Computed values

## TaMnRu2 [P4/mmm]
r²SCAN results
magnetic moment: 1.00 μ_B/atom

## Hf2VSe4Te2 [P3m1], on the lattice of Hf2SnSe4Te2
HSE results
magnetic moment: 0.14 μ_B/atom

## GdSiO [C2/m], -1% uniaxial strain along [11-20]
r²SCAN results
magnetic moment: 0.00 μ_B/atom

## Ni7Au [Fm-3m]
r²SCAN results
magnetic moment: 0.66 μ_B/atom

## Nb3CrC4 [Pm-3m], -2% biaxial strain in the (001) plane
r²SCAN+SOC results
magnetic moment: 0.28 μ_B/atom

## stannite Cu2MnGeSe4
HSE results
magnetic moment: 0.62 μ_B/atom

## Fe2Co [Cmmm]
DFT-LDA results
magnetic moment: 2.19 μ_B/atom

## EuB2 [I4/mmm]
HSE12s results
remark: not the ground state
magnetic moment: 2.32 μ_B/atom

## Nd3PbN [Pm-3m]
r²SCAN results
magnetic moment: 2.20 μ_B/atom

## Co5Ni [P4/mmm]
GGA-PBEsol results
magnetic moment: 1.46 μ_B/atom

## MnGe2I6 [C2/m]
HSE results
magnetic moment: 0.56 μ_B/atom

## Heusler Co2MnGa [Fm-3m]
DFT-LDA results
magnetic moment: 1.01 μ_B/atom
experiment: saturation moment per atom 1 μB (L21 full Heusler, single crystal, SQUID magnetometry)

## VFe2ZnN [P4/mmm]
optB88-vdW results
remark: not the ground state
magnetic moment: 0.39 μ_B/atom

## Cu2SiO4 [I-42d]
LDA+U results
magnetic moment: 0.29 μ_B/atom

## AlCo2Ni [P4/mmm]
r²SCAN results
magnetic moment: 0.78 μ_B/atom

## ZrNb2ReS8 [P3m1]
HSE06+D3(BJ) results
magnetic moment: 0.12 μ_B/atom

## Ca2VO4 [I4/mmm]
TM results
magnetic moment: 0.13 μ_B/atom

## Ta2SnVS8 [Pmm2]
DFT-LDA results
remark: doubtful
magnetic moment: 0.09 μ_B/atom

## GdRbO2 [R-3m]
r²SCAN results
magnetic moment: 1.75 μ_B/atom

## CePdP [P63/mmc]
PBEsol+SOC results
magnetic moment: 0.29 μ_B/atom

## VRuAgAu [Pmmm]
OFR2 results
remark: doubtful
magnetic moment: 0.28 μ_B/atom

## CoGa2Se4 [I-42m], -1.5% biaxial strain in the (001) plane
HISS results
magnetic moment: 0.00 μ_B/atom

## TiV2MoO6 [R3]
revTPSS results
remark: doubtful
magnetic moment: 0.20 μ_B/atom

## KTiF2Br2 [P4/mmm]
GGA-PBEsol results
magnetic moment: 0.17 μ_B/atom